crystal; space group; method; volume [Å³/atom]; experiment
Y₄O₃(O₂)₃; C2/m; r²SCAN+rVV10; 13.1; -
TiTa₂ON₄; Cmcm; hybrid DFT (HSE06); 12.4; -
RbInO₂; R3̄m; DFT (r2SCAN); 15.5; -
SnS (stannous sulfide); R3; r²SCAN+rVV10; 25.2; SnS (Pnma): volume = 24.54 Å³/atom (diffraction)
SiN; P-3m1; hybrid DFT (HSE06); 14.2; -
Mg₂Ge₃O₈; P4₃32; hybrid DFT (HSE06); 10.8; -
Ti₅AlPb₂; P4/mmm; DFT (r2SCAN); 19.1; -
NaLaMgTeO6; P21; DFT (PBEsol); 12.1; -
C₆H₁₂P₆O₂N₈Cl₆; P1̄; r²SCAN+rVV10; 12.8; volume = 13.02 Å³/atom (120 K, diffraction)
Cs₃Li₂CuSeS₂; P2₁/m; rev-vdW-DF2; 28.2; -
CoGaAl₂; P4₂/mnm; r²SCAN+rVV10; 14.9; -
InAsS₄; I4̄; HSE06+D3; 24.3; -
Sc₄Hf₂C₄NBr; P3̄m1; DFT (r2SCAN); 13.9; -
Cs₂GeSe₃; P2₁/c; r²SCAN+rVV10; 38.0; -
Ba₃PbO₅; P4/ncc; r²SCAN+rVV10; 19.2; -
Zn₂NiRe₂TeO₁₄; P3̄1c; HSEsol; 12.8; -
GaAsO₄ (gallium(III) arsenate); P1̄; DFT (r2SCAN); 11.9; GaAsO4 (P3121): volume = 13.63 Å³/atom (293 K, diffraction)
Ti₇Rh₁₀Ga₃; P4/mmm; DFT (r2SCAN); 14.3; -
Mg₁₀GeTe₁₂; P3; r²SCAN+rVV10; 33.7; -
Al₃UMo₄O₂₀; P1̄; r²SCAN+U; 14.7; -
Rb₂Si₃O₇; R3̄m; DFT (r2SCAN); 12.2; -
Hf5Ge2Si3O20; I-4; DFT (r2SCAN); 10.0; -
Cu3VO4; I-42m; PBE0; 11.8; -
Sc₃CO₂; C2/m; DFT (PBEsol); 11.3; -
Ta2BC; Cmcm; DFT (PBEsol); 11.2; -
BaZn₃Se₄; P3₁21; r²SCAN+rVV10; 25.5; -
TiRh₃Ir₈; P3̄m1; DFT (r2SCAN); 14.1; -
NaZn₃GaSe₅; P2₁3; r²SCAN+rVV10; 22.6; -
LaMn2AuTe2O12; C2/c; r²SCAN+U; 12.9; -
SiTeCl₂; Cmcm; hybrid DFT (HSE06); 39.8; -
CaV₄O₉; P4/n; r²SCAN+U; 12.3; volume = 12.42 Å³/atom (diffraction)
Bi₂AuTe₅; R3̄m; r²SCAN+rVV10; 30.6; -